With SevenNet-0 (machine-learned potential), we obtain for Al2Si2S5O (Cm) a bulk modulus B of 60 GPa.
With PBEsol, we obtain for Na2MoO2Se2 (C2/c) (remark: without LO-TO splitting) a top zone-centre optical mode of 885 cm⁻¹.
With HSE06, we obtain for Cd6Se5S (P31m) (remark: doubtful: it includes the strain energy of another functional's geometry) an energy relative to the composition-weighted average of CdS and CdSe in their P63mc forms of 1.945 meV/atom.
With PBEsol, we obtain for Sr2ZnPAs (#36) an average volume per atom of 25.3 Å^3/atom.
With r2SCAN, we obtain for Sr2As2O2TeSe2 (#12) (remark: doubtful) a relative permittivity εr (electronic contribution, averaged over directions) of 12.59 and a polarization-averaged long-wavelength refractive index of 3.548.
With HSE06, we obtain for Rb2Li2TeSe (Imma) (+2% uniaxial strain along [001], other dimensions held) a calculated E_gap of 2.96 eV.
With r2SCAN, we obtain for BaSrCdCl6 (barium strontium cadmium chloride) (#44) (remark: doubtful) a mh* (harmonic average over directions) of 1.563 m_e.
With PET-OMAD-S (machine-learned potential), we obtain for chalcopyrite copper aluminum sulfide (biaxially strained by -3% in the (110) plane) an average volume per atom of 17.5 Å^3/atom. As measured, unstrained CuAlS2 (I-42d) has a volume of 18.38 Å³/atom (diffraction).
Calculations on ZrTiPt2Si2 (zirconium titanium platinum silicide) (#115) (biaxially strained by -3% in the (001) plane) with HSE06 yield a calculated E_gap of 1.52 eV.
With MACE-MPA-0 (machine-learned potential), we obtain for ErGeS (P4/nmm) a bulk modulus B of 83 GPa.
Calculations on In3Ga2N4As (#160) with HSE12s yield a density of states N(E) averaged over approximately EF ± 0.2 eV of 0.053 states/eV per atom.
Calculations on intermetallic CaIn3Pd4 (#229) with mBEEF yield a density of states N(E) averaged over approximately EF ± 0.4 eV of 0.404 states/eV per atom.
Calculations on PbGe7 (I-42m) with PET-OMAD-S (machine-learned potential) yield an average volume per atom of 24.8 Å^3/atom.
With r2SCAN, we obtain for MgScPt (Cmcm) a λ of 0.349 and an electron mean free path at 300 K of 6.754 nm.
Calculations on SnGe5Se5Te (#156) (P = 0.5 GPa) with r2SCAN yield a lowest optical phonon frequency at Γ (imaginary shown as negative) of 30.70 cm⁻¹.
With PET-OMat-S (machine-learned potential), we obtain for Cd5HgS2Te4 (#156) a formation energy per atom of -0.43 eV/atom.